DFT results

We ran DFT-HSE06 on Co3 Ti2 Y1 (space group P4/mmm, tetragonal) and found that its density of states within about 0.2 eV of the Fermi level is 0.275 states/eV per atom.
When ordered CaY2Al0.5Ga0.5O (space group I4/mmm, tetragonal) is calculated with DFT-r2SCAN, the volume is 21.0 Å³ per atom.
We ran r2SCAN-L on boron incorporated on the selenium sublattice (3-fold site) in La1 Rh6 Se8 (space group R-3, rhombohedral) (1 out of 16) and found that its density of states within about 0.4 eV of the Fermi level is 0.481 states/eV per atom.
We ran r2SCAN+D3(BJ) on O6 Sr1 V2 (space group C2/m, monoclinic) and found that its volume is 12.8 Å³ per atom. Measurements on O6 Sr1 V2 (Pnma) find a volume of 12.49 Å³/atom (diffraction).